At the r²SCAN+U level, Ti3Sm3O8Se2 (P2_1/m) shows a cell volume per atom of 14.9 Å³/atom.

At the r2SCAN level, LaPdCuAl (R3m) shows a cell volume per atom of 20.6 Å³/atom.

According to r²SCAN+rVV10, UCe2K2S6 (C2/m) has a cell volume per atom of 29.8 Å³/atom.

According to r2SCAN, MnNb (Pm-3m) has a cell volume per atom of 14.2 Å³/atom.

According to r2SCAN, PtNi2Se4 (Fd-3m) has a cell volume per atom of 18.6 Å³/atom.

At the r2SCAN level, NbTi3C2 (R-3m) shows a cell volume per atom of 13.4 Å³/atom.

At the r2SCAN level, Ni4Mg2C (I4_1/amd) shows a cell volume per atom of 11.6 Å³/atom.

At the r2SCAN level, HfZrCoNi (Amm2) shows a cell volume per atom of 16.1 Å³/atom.

According to r2SCAN, FeGd2C2 (C2/m) has a cell volume per atom of 16.2 Å³/atom.

According to r²SCAN+rVV10, Yb8Ge3Sb5 (I4/mmm) has a cell volume per atom of 26.4 Å³/atom. Experiment gives it a volume of 26.93 Å³/atom (293 K, diffraction).

According to r2SCAN, PtNiVNb (Pmmm) has a cell volume per atom of 14.0 Å³/atom.

At the r²SCAN+rVV10 level, PbInI3 (R-3) shows a cell volume per atom of 44.6 Å³/atom.